Computed values

At the r2SCAN level, the (100) ZrTl$_2$Te$_3$ surface (P2$_1$/m) shows a surface formation energy of 0.14 J/m².

At the B3LYP level, LuAg16Al8B7S32 (I-4) shows a calculated band-gap energy of 3.17 eV.

At the G0W0 from r2SCAN (with r2SCAN's spin-orbit coupling added) level, TaCsN$_2$ (I$\bar{4}$2d) shows a minimum vertical band gap from one-shot GW with spin-orbit coupling of 3.45 eV and a calculated difference between the direct and fundamental band gaps (G0W0+SOC) of 0.05 eV.

According to r2SCAN, ZrSiO4 (I41/amd) has a position of the hole polaron level relative to the valence band edge of 1.26 eV and a self-trapped hole (STH) binding energy of 0.324 eV.

According to r2SCAN+rVV10, the (10$\bar{1}$7) PbCaTe$_2$ surface (R$\bar{3}$m) has a surface formation energy of 0.46 J/m².

At the Boltzmann equation in r2SCAN level, ilmenite-type cobalt titanate (temperature: 300) (remark: without scattering by spins) shows a directionally averaged lattice thermal conductivity κ$_L$ at room temperature from the r2SCAN phonon BTE of 9.02 W/m-K, a r2SCAN BTE phonon thermal conductivity κ$_{ph}$ in the direction of poorest heat conduction at room temperature of 9.01 W/m-K and a ratio of maximum to minimum directional lattice thermal conductivity at room temperature from the Boltzmann transport equation with the r2SCAN functional of 1.00.

At the r2SCAN level, the (30$\bar{1}$) Ti$_6$GaN$_3$ surface (P2$_1$/m) shows a work function Φ of 4.13 eV.

According to G0W0 from r2SCAN, with the vacuum from r2SCAN, the (10$\bar{1}$0) wurtzite gallium nitride surface (P6$_3$mc) has a G₀W₀ ionisation potential (IP) of 6.97 eV and a G0W0 electron affinity of 3.47 eV. Experiment gives the (10-10) surface of GaN (P63mc) an electron affinity of 4.06 eV ((10-10) face, scanning tunnelling spectroscopy in vacuum). Experiment gives GaN (P63mc) an ionisation energy of 7.5 eV (p-type; sum of electron affinity and band gap).

According to r2SCAN+U, CrAgF$_4$ (P2$_1$/c) (remark: the magnetic order is undecided) has a maximum on-site magnetic moment of 2.39 μB, a J$_s$ of 0.45 T and an energy gain of the FM state over the most stable alternative spin configuration of 0.0 meV per magnetic atom.

At the r2SCAN+rVV10 level, the (110) LuGa$_3$N$_{20}$O$_{56}$ surface (I$\bar{4}$) shows a surface formation energy of 0.18 J/m².

According to RPA on RPBE's orbitals, for r2SCAN's lowest face, MoSi (P4/nmm) has a γ$_{RPA}$ of 2.46 J/m².

At the r2SCAN level, the (11$\bar{2}$4) InYCa surface (P6$_3$/mmc) shows a surface formation energy of 0.93 J/m².